Calculations on MnP-type WP with r2SCAN with the coupling to phonons yield an electronic heat capacity coefficient γ$_{el}$ (r2SCAN functional) of 2.72 mJ/(mol K²). Calculations on CuBeF$_{4}$ (Pnma) with r2SCAN+U+rVV10 yield a formation energy per atom of -2.66 eV atom⁻¹. With r²SCAN, we obtain for YRu$_{2}$Sb (Fm$\bar{3}$m) a net spin moment of 0.00 μ_B/atom. Calculations on LuHfOsB2 (P4/mbm) with r²SCAN yield a net spin moment of 0.00 μ_B/atom. With rev-vdW-DF2, we obtain for PdSnS (Pca2$_{1}$) a mass per unit volume of 7.25 g cm⁻³ and a formation energy with respect to competing phases of -31 meV per atom. With Boltzmann equation in r2SCAN, we obtain for Mg$_{2}$SnGeN$_{4}$ (Pmn2$_{1}$) a relative coherence contribution to the lattice thermal conductivity at room temperature (BTE, r2SCAN) of 0.33 %, a ratio of maximum to minimum directional lattice thermal conductivity at room temperature from the Boltzmann transport equation with the r2SCAN functional of 1.39, a lattice thermal conductivity along the least conductive direction at room temperature (r2SCAN) of 42.3 W/m-K, an average frequency-normalised phonon linewidth at room temperature (Boltzmann transport, r2SCAN) of 0.39 % and a Tr(κ$_{L}$)/3 at room temperature from DFT (r2SCAN) and the Boltzmann transport equation of 52.07 W/m-K. With HSEsol, we obtain for SnGe$_{2}$Te$_{3}$ (P3m1) a net spin moment of 0.00 μ_B/atom. Calculations on TiNbAlB$_{6}$ (P$\bar{6}$m2) with r²SCAN yield an electrical resistivity of a square nanowire 8 nm wide at room temperature (r2SCAN) of 26.4 micro-ohm cm. Calculations on CdGa$_{2}$SiN$_{4}$ (Pmn2$_{1}$) with r2SCAN+rVV10 yield a V/N of 11.5 Å³/atom. In experiments on Cs2Te (Pnma), the band gap is 3.3 eV and the density is 4.3 g/cm³ (pycnometric). With HSE06+D3, we obtain for Cs$_{2}$Te (P$\bar{3}$m1) a calculated minimum direct band gap of 2.54 eV, a calculated band gap including spin-orbit coupling of 2.34 eV, a mass per unit volume of 4.52 g cm⁻³ and a formation energy with respect to competing phases of 120 meV per atom. With r2SCAN, with independent particles, we obtain for ScWMoB$_{6}$ (Pbam) an extinction coefficient k of the film at 193 nm of 1.99, an index of refraction of the film at 193 nm of 2.22 and a layer thickness d (OD = 3, λ = 193 nm) of 52 nm. Calculations on MnNiAs (P$\bar{6}$2m) with r²SCAN yield a formation energy per atom of -0.40 eV atom⁻¹. With HSE06 with spin-orbit coupling where it matters, over all directions, we obtain for BeGaNS (R3m) a m$_{e}$* of 0.23 m_e. With PBE0, we obtain for NaScTi$_{2}$O$_{6}$ (Pmc2$_{1}$) an ε$_{s}$ of 53.7. As measured, GaAs (F-43m) has a volume of 22.59 Å³/atom (diffraction). With r²SCAN, we obtain for zinc-blende GaAs (F-43m) a V/N of 22.7 Å³/atom. With r²SCAN, we obtain for ilmenite-type ZnTiO$_{3}$ a bulk modulus K of 194 GPa. With r²SCAN, we obtain for the (100) surface of BaCaIr4 (F-43m) a work function φ of 2.69 eV. Calculations on a (001) slab of Hg$_{9}$Al$_{2}$Ge$_{4}$F$_{24}$ (P$\bar{1}$) with r2SCAN+D4 yield a surface energy σ of 0.25 J/m2. With r2SCAN's bands fitted to HSE06's (with spin-orbit coupling), we obtain for YGeSbTe$_{4}$ (P2$_{1}$/m) a SOC-included HSE06 gap of the input bands of 0.82 eV. With r²SCAN, we obtain for CrAlP (I4mm) a clamped-ion permittivity ε$_{∞}$ computed with the r2SCAN functional of 27.16. In the lab, SnSe (Fm-3m) shows a volume of 27.27 Å³/atom (diffraction). With HSE, we obtain for SnSe (Ama2) a V/N of 27.8 Å³/atom. In the lab, InSe (phase not stated) shows a density of 5.55 g/cm³. With r2SCAN+rVV10, we obtain for InSe (Pnnm) a mass per unit volume of 6.12 g cm⁻³, a formation energy with respect to competing phases of 16 meV per atom and a cohesion energy of 3.31 eV atom⁻¹. Calculations on Al2SiB2 (Pnma) with HSE yield a calculated minimum direct band gap of 0.42 eV. Calculations on NbNiH$_{3}$ (Cmcm) with r²SCAN yield a Fermi velocity (RMS average) of 3.29 10⁵ m/s, an unscreened plasma frequency along a of 3.04 eV, a plasma frequency ω$_{p}$ along b of 2.99 eV and a c-axis plasma frequency of 3.55 eV.